DFT results

PET-MAD-S 1.6 (machine-learned potential) predicts that Ga₅P₃AsSb (#160) has a ΔEf of -0.40 eV per atom.
r²SCAN gives Heusler LuPd₂Sn a λ of 0.854 and a 300 K electron mean free path of 4.209 nm. As measured, it has an electron–phonon coupling constant of 0.58 (polycrystal, by McMillan's formula, inverted McMillan formula from Tc and the Debye temperature).
GGA-PBEsol gives Cs2LiAlCl6 (Fm-3m) an electron band mass of 0.50 m₀.
PBEsol+DMFT gives L12 Fe₃Ga (#221) a largest screened d-shell local moment in the paramagnetic phase of 1.777 μ_B and a largest equal-time local magnetic moment of any d shell of 2.324 μ_B.
GGA-PBEsol predicts that Pb₂CdS₂Se (#164) (external pressure of 3 GPa) (remark: without LO-TO splitting) has a maximum zone-center phonon frequency (no LO-TO splitting) of 252 cm^-1.
r²SCAN gives LiScPb₂O₆ (#146) a length of lattice vector a of 5.461 Å, a lattice parameter c of 14.58 Å, a theoretical density of 7.438 g/cm3, an average distance from each atom to its closest neighbor of 2.085 Å, a shortest Li nearest-neighbour distance of 2.089 Å and a maximum distance from Li to its first-shell neighbors of 2.366 Å.
r²SCAN gives CuAgGe2N2O2 (Pm) a theoretical band gap of 1.16 eV.
r²SCAN predicts that Ba₂Al₃Ge (#187) has a ΔEf of -0.41 eV per atom.